Simulation summary

crystal & space group & case & method & remark & result & observed \\
\hline
ThAu & Cmcm & - & LDA+SOC & - & density of states within about 0.2 eV of the Fermi level 1.078 states/eV per atom; mean Fermi velocity 2.958 10⁵ m/s & - \\
Sc$_3$GaO$_6$ & R3 & at a pressure of 20 GPa & DFT-PBEsol & - & lattice constant a 5.140 Å; lattice constant c 13.89 Å; density 4.710 g/cm³; mean distance to the nearest neighbour 1.932 Å; shortest distance from O to its first shell of neighbours 1.861 Å; longest distance from O to its first shell of neighbours 2.251 Å & - \\
Al4PAs3 & Cm & -1.5% biaxial strain in the (001) plane & DFT-PBEsol & - & static dielectric constant 11 & - \\
GeSi3O8 & C2 & - & DFT (LDA) & doubtful: it includes the strain energy of another functional's geometry & formation energy -2.7 eV/atom & - \\
Na$_2$SrSnO$_4$ & P$\bar{6}$m2 & under uniaxial strain of -0.8% in the [0001] direction & DFT-PBE & - & volume 16 Å³/atom & - \\
anti-La2O3-type Mg$_3$Sb$_2$ & - & - & PET-OMAD-S (machine-learned potential) & - & bulk modulus 45 GPa & bulk modulus = 36.4 GPa (resonant ultrasound spectroscopy) \\
1T-TiSe$_2$ & - & biaxial ε$_∥$ = +2%, (0001) plane & DFT-r2SCAN & - & calculated band gap 0.0 eV & unstrained TiSe2 (1T, normal state (1x1x1), P-3m1): band gap = 0.07 eV (300 K, earlier equilibrium experiments) \\
MnFe2Ni9 & P-3m1 & -1.5% biaxial strain in the (0001) plane & SevenNet-0 (machine-learned potential) & - & energy relative to the unstrained cell 4.759 meV/atom; mean in-plane stress, positive in tension -4.798 GPa & - \\
ZrCl4 & P2/c & - & PBE+D3(BJ) & doubtful & mean electron effective mass 3.06 m_e & - \\
Ir$_2$NiAgAl$_4$ & Cmmm & - & DFT-r2SCAN & - & density of states within about 0.2 eV of the Fermi level 0.294 states/eV per atom & - \\
SnCdSTe & R3m & - & rev-vdW-DF2 & doubtful & density of states within about 0.2 eV of the Fermi level 0.098 states/eV per atom & - \\
La$_2$TiRuO$_6$ & P4/mmm & at a pressure of 2 GPa & DFT-r2SCAN & - & change in volume -0.958 % & - \\